Within HSE, FeIr7 (space group Fm-3m) is found to have an atomic volume of 13.9 A^3/atom.
TiSi$_{3}$TaC$_{5}$ (space group P3m1) was studied in r²SCAN, where its atomic volume equals 11.7 A^3/atom.
In the lab, MoCo3 (P63/mmc) shows a volume of 11.69 Å³/atom (diffraction). MoCo$_{3}$ (space group Pmmn) was studied in SevenNet-0 (machine-learned potential), where its atomic volume equals 11.6 A^3/atom.
Ga$_{4}$As$_{3}$Bi (space group Amm2) (chemically ordered, Amm2) was studied in GFN1-xTB (tight binding), where its atomic volume equals 27.4 A^3/atom.
Within rev-vdW-DF2, PbCdTe$_{2}$ (space group Amm2) is found to have an atomic volume of 32.2 A^3/atom.
Within rVV10, Pu$_{4}$BiP$_{3}$ (space group Pm$\bar{3}$m) is found to have an atomic volume of 26.4 A^3/atom.
Within GGA-PBEsol, TaTi$_{3}$Si$_{4}$C$_{8}$ (space group R3m) (at 8 GPa) is found to have an atomic volume of 11.3 A^3/atom.
Within r²SCAN, Rb$_{4}$CuAu$_{3}$O$_{8}$ (space group Cm) (at 1.5 GPa) is found to have an atomic volume of 19.8 A^3/atom.
Hf$_{2}$Zr$_{2}$CN$_{3}$ (space group P3m1) (at 3 GPa) was studied in GGA-PBEsol, where its atomic volume equals 11.7 A^3/atom.
CuGaSi$_{2}$O$_{6}$ (space group R3) (at 5 GPa) was studied in HSE, where its atomic volume equals 8.7 A^3/atom.
Within MACE-MPA-0 (machine-learned potential), Rh$_{5}$Al$_{3}$ (space group Cmmm) (+1% (001) biaxial strain) is found to have an atomic volume of 14.0 A^3/atom.
HfZr$_{2}$PtTe$_{8}$ (space group P2/m) was studied in SCAN+rVV10, where its atomic volume equals 29.6 A^3/atom.
In the lab, CH7F5N6O2S (P-1) at ambient pressure shows a volume of 10.11 Å³/atom (293 K, diffraction). Within CHGNet 0.3.0+D3(BJ) (machine-learned potential), CH$_{7}$F$_{5}$N$_{6}$O$_{2}$S (space group P$\bar{1}$) (at 2 GPa) (remark: doubtful: it relaxed to a cell whose proportions differ from the given one's by over 8%) is found to have an atomic volume of 8.7 A^3/atom.
In experiments on unstrained Li2RhGa (F-43m), the volume is 13.72 Å³/atom (diffraction). Li$_{2}$RhGa (space group F$\bar{4}$3m) (+2.4% (001) biaxial strain) was studied in GGA-PBEsol, where its atomic volume equals 13.4 A^3/atom.
P$_{3}$Cl$_{14}$Br (space group I4/m) (-1% uniaxial deformation along [110]) was studied in r²SCAN, where its atomic volume equals 26.4 A^3/atom.
Within BEEF-vdW, Au$_{7}$Si$_{2}$ (space group P$\bar{3}$m1) is found to have an atomic volume of 18.2 A^3/atom.
Na2BiSbO4 (space group C2) was studied in r²SCAN, where its atomic volume equals 15.4 A^3/atom.
Mg$_{2}$LaBiO$_{6}$ (space group R3) was studied in HSEsol, where its atomic volume equals 12.3 A^3/atom.
MnPd4Au (space group P-1) was studied in GGA-PBEsol, where its atomic volume equals 14.8 A^3/atom.
Within GGA-PBEsol, BaAu$_{4}$Bi$_{4}$ (space group I4/m) is found to have an atomic volume of 27.2 A^3/atom.
Within GGA-PBEsol, FePt2Ga (space group P4/mmm) is found to have an atomic volume of 14.0 A^3/atom.
Experiment gives BiSeI (Pnma) a volume of 32.34 Å³/atom (293 K, diffraction). BiSeI (space group P21/m) was studied in r2SCAN+rVV10, where its atomic volume equals 35.9 A^3/atom.
CaSiP2O8 (space group C2/c) was studied in PET-OMat-S (machine-learned potential), where its atomic volume equals 11.5 A^3/atom.
Experimentally, NiTi (P21/m) at ambient pressure has a volume of 13.73 Å³/atom (diffraction). NiTi austenite (at 4 GPa) was studied in PET-MAD-S 1.6 (machine-learned potential), where its atomic volume equals 13.0 A^3/atom.